DFT results

At the r2SCAN0 level, SnSr₂S₃F₂ [Pnma] shows an enthalpy of formation of -2.5 eV atom⁻¹.
According to rev-vdW-DF2, NbPt3 [P21/m] has an atomic volume of 16 Å^3/atom. In the lab, it shows a volume of 15.35 Å³/atom (diffraction).
According to MS2, rock-salt LaTe has an enthalpy of formation of -1.7 eV atom⁻¹. In experiments on LaTe (Fm-3m), the formation enthalpy is -279.2 kJ/mol (298 K, Knudsen effusion mass spectrometry).
According to DFT (PBEsol), B1 LiCl has an enthalpy of formation of -1.9 eV atom⁻¹. Experimentally, it has a formation enthalpy of -408.8 kJ/mol (cubic, 298 K).
According to r2SCAN+rVV10, Nb₂CAs MAX phase has a bulk modulus B of 221 GPa. Experiment gives it a bulk modulus of 224 GPa (MAX phase).
At the r2SCANh level, rock-salt SnTe shows a calculated minimum vertical gap between the valence and conduction bands of 0.40 eV. In experiments on it, the band gap is 0.3 eV (NaCl type).
At the r2SCAN+rVV10 level, spinel CdEr₂S₄ shows an atomic volume of 24 Å^3/atom. Measurements on it find a volume of 24.42 Å³/atom (diffraction).
According to hybrid DFT (HSE06), orthorhombic Ni₂Si has an enthalpy of formation of -0.6 eV atom⁻¹. Experiment gives it a formation enthalpy of -132 kJ/mol, or -0.455 eV/atom (anti-PbCl2 type, low-temperature form, 298 K).